In experiments on ZnSe (P63mc), the band gap is 2.87 eV (at 15 K, by transmission spectroscopy, on a single crystal). Within PBE+D3(BJ), wurtzite zinc selenide(11-20) surface (8.0 Å thick) is found to have a computed smallest direct gap of 2.223 eV.
In experiments on FeF3 (R-3c), the ordered moment is 4.45 μB (rhombohedral, for Fe, neutron diffraction). rhombohedral iron(III) fluoride was studied in DFT (LDA) (remark: not the ground state), where its largest spin moment on one atom equals 4.329 μB.
orthorhombic GeSiTi(010) surface (Fdd2, orthorhombic) (4.3 Å thick) was studied in DFT-PBEsol, where its work function equals 4.21 eV.
Cd-site Bi (BiCd) (site 1 of 2) in monoclinic Cd3Mg2Te6Zn (P2, monoclinic) (1/6 substitution) was studied in DFT-PBE (remark: doubtful: the moment doesn't fit the electron count, so bands are partly filled on this k-mesh), where its computed widest gap near the Fermi level equals 0.800 eV and its computed gap between filled and empty levels equals 0.000 eV.
A free-standing 2D crystal of trigonal titanium disulfide (P-3m1, trigonal) (thickness of 2 layers) was studied in DFT (LDA), where its cleavage energy equals 0.38 J/m².
The neutral W vacancy (VW) in hexagonal Se4TaW (P-6m2, hexagonal) (24 atoms per supercell, pure elements as reference) was studied in DFT-PBE (remark: doubtful: it includes the strain energy of another functional's geometry), where its formation energy equals 4.43 eV.
orthorhombic CMo2N4SiTa4 (Imm2, orthorhombic) was studied in DFT-PBE, where its density of states within about 0.4 eV of the Fermi level equals 0.352 states/eV per atom.
Within DFT (LDA), trigonal AsCd2MgP(11-20) surface (P3m1, trigonal) (4.2 Å thick) is found to have an electron affinity of 4.18 eV.
Within DFT-PBE, the (11-20) surface of YGa2 (P6/mmm) (10.6 Å film) is found to have a mean distance to the nearest neighbour of 2.730 Å, a distance between the film's outermost nuclei of 9.079 Å and a shortest distance between two atoms of 2.479 Å.
A neutral Al-on-Sb antisite defect (AlSb) in zinc blende aluminum antimonide (in the aluminum-rich limit, using a cell of 32 atoms) was studied in vdW-DF (remark: doubtful: it includes the strain energy of another functional's geometry), where its formation energy equals 1.29 eV.
Within DFT-r2SCAN, a neutral Sn-on-Ge antisite defect (SnGe) in cubic ordered Sn0.125Si0.375Ge0.5 (P-43m, cubic) (32 atoms per supercell, pure elements as reference) (remark: doubtful: it includes the strain energy of another functional's geometry) is found to have a formation energy of 0.59 eV.
The (11-20) surface of YAlN2 (P3m1) (6.9 Å film) was studied in DFT-PBE, where its ionization potential equals 3.55 eV.